C16H16N2O4 (P-1): theory against experiment

Volume
- calculated, r2SCAN+rVV10: 8.64 Å³/atom
- calculated, rVV10: 9.036 Å³/atom
- calculated, r2SCAN+D3(BJ): 8.984 Å³/atom
- expt.: 9.40 Å³/atom (173 K, diffraction)
- expt.: 9.31 Å³/atom (296 K, diffraction)